{"compound": "wurtzite boron nitride", "system": "(11-20) face, 3.8 Å film", "method": "PBEsol", "calculated minimum direct band gap [eV]": 2.650, "experimental value": "BN (hexagonal (layered), P63/mmc): smallest direct gap 6.42 eV (film, 300 K, photocurrent excitation spectroscopy)"}
{"compound": "Sn2SSe", "space_group": "Pmn21", "system": "(100) surface, 4.1 Å film", "method": "HSE06", "calculated minimum direct band gap [eV]": 1.599}
{"compound": "SnSb2S2Te2", "space_group": "R3m", "system": "sheet, 2 layers", "method": "HSE06", "remark": "doubtful: the step to a band edge, which was taken from another method's bands, may not hold here", "calculated minimum direct band gap [eV]": 0.280}
{"compound": "ordered GaSe0.5S0.5", "space_group": "P3m1, trigonal", "system": "ultrathin sheet, 2 layers", "method": "HSE06@PBE", "calculated minimum direct band gap [eV]": 2.501}
{"compound": "HfGeTe4", "space_group": "Cmc2_1, orthorhombic", "method": "PBE", "calculated minimum direct band gap [eV]": 0.299}
{"compound": "Li2O", "space_group": "Fm-3m", "system": "(111) surface, 10.6 Å film", "method": "HSE06@PBE", "calculated minimum direct band gap [eV]": 4.323}
{"compound": "MgSbSe3", "space_group": "R-3, rhombohedral", "system": "ultrathin sheet, 2 layers", "method": "HSE06", "calculated minimum direct band gap [eV]": 1.882}
{"compound": "GaAl2As2Sb", "space_group": "Cm, monoclinic", "method": "HSE06", "calculated minimum direct band gap [eV]": 1.470}